Computed values

Crystal  Space group  System  Theory  Result  experimental value
LiYbTe2  R-3m, no. 166  -  HSE06  bulk modulus 38 GPa  -
Zn2Gd  Fd-3m, no. 227  -  WC  net magnetic moment 0.00 μB/atom  -
TiCoSi  P-62m  +2.25% shear strain between [11-20] and [0001]  vdW-DF-cx  density of states within about 0.2 eV of the Fermi level 0.716 states/eV per atom  -
C16H11ClO  P1, no. 1  (001) in-plane biaxial strain of -1%  rVV10  volume 9.8 Å³/atom  unstrained C16H11ClO (P1): volume = 10.22 Å³/atom (100 K, diffraction)
Ta5Mo3  P4/mmm  -  r2SCAN  density of states within about 0.2 eV of the Fermi level 0.905 states/eV per atom  -
SbSe2  Pa-3, no. 205  -  r2SCAN+D3(BJ)  volume 26.0 Å³/atom  -
PdHCl6  C2/m, no. 12  -  r2SCAN+D3(BJ)  formation energy -0.37 eV/atom  -
C6H11NO5  P1, no. 1  -  r2SCAN+D3(BJ)  lattice constant a 5.391 Å; lattice constant b 5.789 Å; lattice constant c 6.504 Å; density 1.616 g/cm³; mean distance to the nearest neighbour 1.078 Å; shortest distance from N to its first shell of neighbours 1.036 Å  -
V2Pd  Cmmm, no. 65  -  PET-OMAD-S (machine-learned potential)  volume 13.5 Å³/atom  -
CoSn  C2/m, no. 12  -  r2SCAN  elastic Debye temperature 366.6 K  -
orthorhombic Sb2Se3  Pnma, no. 62  -  PBE0-1/3  computed band gap 2.42 eV  band gap = 1.2 eV (300 K)
Sr3Ag2Zn2As4  P-3m1  -  r2SCAN  volume 24.0 Å³/atom  -